Simulation summary

ordered Cd0.5Mg0.5Te [P3m1] / PBEsol+D3 / theoretical electronic band gap 1.56 eV
dichromium tritelluride [R-3] / DFT (PBE) / net magnetization 1.21 μB/atom [lab value: CrTe1.5 (alloy, P-31c): saturation moment per atom 0.72 μB (5 K, magnetisation isotherm)]
Ti [Fm-3m] / DFT-LDA / average volume per atom 16.1 Å³/atom [lab value: Ti (P63/mmc): volume 17.66 Å³/atom (diffraction)]
Er3CrRh2 [Fd-3m] / DFT (PBE) (remark: 4f levels left out) / theoretical k-mesh bandgap (can be wider than the actual bandgap, values under 0.1 eV given as 0) 0.00 eV